When triclinic BCa8O48Ru8Sr8Y7 (P1) is calculated with r2SCAN meta-GGA, the V/N is 13.2 A^3/atom. We ran r2SCAN meta-GGA on orthorhombic CrO5Ti2 (Cmcm) and found that its V/N is 11.3 A^3/atom. As measured, CrO5Ti2 (C2/c) has a volume of 10.37 Å³/atom (diffraction).